DFT results

CaMg<sub>5</sub>Se<sub>6</sub> (C2/m), under 8 GPa pressure by DFT-r2SCAN => theoretical bandgap 3.01 eV
BaCuIr<sub>2</sub> (R3m), -3.6% equibiaxial strain in (0001), other strain components zero by DFT-r2SCAN => theoretical bandgap 0.00 eV
Zn<sub>2</sub>SiO<sub>4</sub> (zinc silicate) (I-42d) by DFT-HSE06 => theoretical bandgap 4.69 eV [observed: Zn2SiO4 (willemite, R-3): band gap = 5.4 eV]
B<sub>4</sub>ScY (Pmmm), superlattice period 1 + 1 by LDA+SOC => theoretical bandgap 0.00 eV
Cd<sub>4</sub>Se<sub>5</sub>Sn (I-4) by B3LYP => theoretical bandgap 2.22 eV
AlCr<sub>3</sub> (Pm-3n), in the unit cell of Cr<sub>3</sub>Si by SCAN => theoretical bandgap 0.00 eV
IrSi (iridium monosilicide) (Pnma), in the unit cell of NiSi by HSEsol => theoretical bandgap 0.00 eV
Ag<sub>3</sub>RbTe<sub>2</sub> (P-3m1), (0001)-plane biaxial strain: +0.8% by DFT-HSE06 => theoretical bandgap 2.42 eV
In3GaAs4 (Amm2) by r²SCANh => theoretical bandgap 0.53 eV [observed: In0.75Ga0.25As (alloy, F-43m): band gap = 0.57 eV (12 K, band-to-band photoluminescence peak)]
AlRbTe<sub>2</sub> (I4/mcm) by DFT-HSE06 => theoretical bandgap 2.61 eV
C<sub>5</sub>MoSi<sub>3</sub>Ti (P3m1) by DFT-r2SCAN => theoretical bandgap 0.00 eV
CdMnTe<sub>2</sub> (Pmm2) by GW (G0W0@HSE06) (remark: not the ground state) => theoretical bandgap 1.76 eV [observed: CdMnTe2 (alloy, F-43m): band gap = 2.2 eV (293 K, optical absorption edge)]
GeSe<sub>2</sub> (germanium diselenide) (P6<sub>3</sub>mc) by DFT-HSE06 (remark: doubtful) => theoretical bandgap 0.26 eV [observed: GeSe2 (P21/c): band gap = 2.74 eV (at an unstated temperature)]
MoS<sub>3</sub>SnTe (P3m1) by DFT-HSE06 (remark: doubtful) => theoretical bandgap 0.24 eV
CoNiSe<sub>6</sub>Y<sub>2</sub> (R-3) by AM05 => theoretical bandgap 0.00 eV
CuInY (P6<sub>3</sub>/mmc), in the unit cell of ScCuIn by AM05 => theoretical bandgap 0.00 eV